OFR2 run on YLuAl2O6 (P4/mmm) finished: mean atomic volume = 9.8 A^3/atom
HSE06 run on tetragonal Ca6SnSiO2 (P4/mmm, #123), P4/mmm order with 67% unlike pairs finished: mean atomic volume = 21.7 A^3/atom
r2SCAN run on monoclinic Ni3Ir2Si5 (C2/m, #12) finished: mean atomic volume = 12.4 A^3/atom
PBEsol run on trigonal Ti2N2S (P-3m1, #164) finished: mean atomic volume = 11.8 A^3/atom
PBEsol run on tetragonal MgZrZn (P4/nmm, #129) finished: mean atomic volume = 19.1 A^3/atom
CHGNet 0.3.0 (machine-learned potential) run on L12 UPb3 (remark: not the ground state) finished: mean atomic volume = 29.2 A^3/atom; vs experimental value: volume 27.36 Å³/atom (diffraction)
SevenNet-l3i5 (machine-learned potential) run on orthorhombic Cu5AuSn2 (Amm2, #38), -0.75% biaxial strain in the (001) plane finished: mean atomic volume = 15.5 A^3/atom
r2SCAN run on Li4Cu3 (I4/mmm) finished: mean atomic volume = 14.0 A^3/atom
PET-MAD-S 1.6+D3(BJ) (machine-learned potential) run on tetragonal Na2HCl (P4/mmm, #123) finished: mean atomic volume = 19.1 A^3/atom
PBEsol run on orthorhombic Pt2CoPdNi4Si4 (Amm2, #38) finished: mean atomic volume = 12.1 A^3/atom
r²SCAN-L run on cubic AuGeSb (F-43m, #216) finished: mean atomic volume = 24.0 A^3/atom
rev-vdW-DF2 run on orthorhombic IrPO2F6 (Cmmm, #65) finished: mean atomic volume = 13.1 A^3/atom